Calculated properties

## perovskite MgKF3
r2SCAN meta-GGA results
volume: 12.5 Å3/atom
experiment: volume = 12.67 Å³/atom (diffraction)

## Si3H10Cl2N2O4 in #2
r2SCAN+D3(BJ) results
remark: doubtful: it includes the strain energy of another functional's geometry
formation energy from the elements: -0.18 eV/atom

## Cd2AgMgTe4 in #40
HSE06 hybrid DFT results
calculated bandgap energy: 0.00 eV

## SnGe4S2Te3 in Cm
GGA-PBEsol results
lattice parameter a: 7.226 Å
lattice parameter b: 4.068 Å
cell parameter along the c axis: 16.60 Å
crystal density: 5.883 g/cc
mean nearest-neighbour (NN) spacing: 2.686 Å
lattice angle β of the conventional cell: 97.92 degrees